compound & symmetry & system & theory & remark & result & experiment \\
\hline
spinel Mg$_2$GeO$_4$ & - & -2% (001) biaxial strain & HSE06 & - & calculated smallest direct gap 5.416 eV & Mg2GeO4 (spinel, Fd-3m): optical gap = 5.1 eV (film, spectroscopic ellipsometry) \\
9R-BaRuO3 & R-3m & -1.2% uniaxial strain along [11-20] & PBEsol & without LO-TO splitting & highest zone-center phonon 683 cm-1 & unstrained BaRuO3 (9-layer polytype, R-3m): highest zone-centre phonon = 625 cm⁻¹ (single crystal, 300 K, Raman scattering) \\
orthorhombic intermetallic ZrSn$_2$ & Fddd, no. 70 & - & OFR2 & - & volume 22.3 Å³/atom & - \\
trigonal TiSTe & P-3m1, no. 164 & -3% (0001) biaxial strain & rVV10 & without LO-TO splitting & highest zone-center phonon 363 cm-1 & - \\
orthorhombic intermetallic ZrTi$_2$Co$_6$Sn$_3$ & Immm, no. 71 & - & PET-OMat-S (machine-learned potential) & - & bulk modulus 150 GPa & - \\
hexagonal tin iron germanide (SnFe$_3$Ge$_2$) & P6/mmm, no. 191 & under uniaxial strain of -0.5% in the [11-20] direction & SevenNet-l3i5 (machine-learned potential) & - & lowest optical phonon at the zone centre (negative if imaginary) 46.58 cm⁻¹ & - \\
tetragonal K$_4$IClBr$_2$ & I-4, no. 82 & +0.75% (001) biaxial strain & PBEsol & - & static dielectric constant 3.6 & - \\
tetragonal Ca$_4$RbCs$_3$As$_2$Sb$_2$ & I4mm, no. 107 & - & r2SCAN & - & formation energy -1.03 eV/atom & - \\